Computed values

When Na2AgMnF6 (No. 225) is calculated with MACE-MPA-0 (machine-learned potential), the atomic volume is 15.8 Å^3/atom.
We ran PBE on ilmenite-type KSbO3 and found that its atomic volume is 16.1 Å^3/atom. In experiments on KSbO3 (R-3), the volume is 15.11 Å³/atom (diffraction).
When ordered CuTa0.5Nb0.5S3 (No. 26) (uniaxial strain ε = -0.8% along [010]) is calculated with PET-OMAD-S (machine-learned potential), the atomic volume is 18.9 Å^3/atom.
We ran PBE on fluorite-type NiSi2 and found that its atomic volume is 13.5 Å^3/atom. Experimentally, it has a volume of 13.17 Å³/atom (diffraction).
When antiperovskite Mn3GaC (treated as non-magnetic) is calculated with PBEsol, the atomic volume is 10.6 Å^3/atom. In the lab, Mn3GaC (Pm-3m) shows a volume of 11.83 Å³/atom (diffraction).
We ran PET-OMat-S (machine-learned potential) on Sn2Si4C5Ge (Pm) (-1% uniaxial strain along [100]) and found that its atomic volume is 13.8 Å^3/atom.
We ran PET-OMat-S (machine-learned potential) on Ti3CN2 (No. 12) ((001) in-plane biaxial strain of -1%) and found that its atomic volume is 9.7 Å^3/atom.
We ran PBEsol on CoPdSbAs (No. 25) ((001) in-plane biaxial strain of -1.2%) and found that its atomic volume is 16.5 Å^3/atom.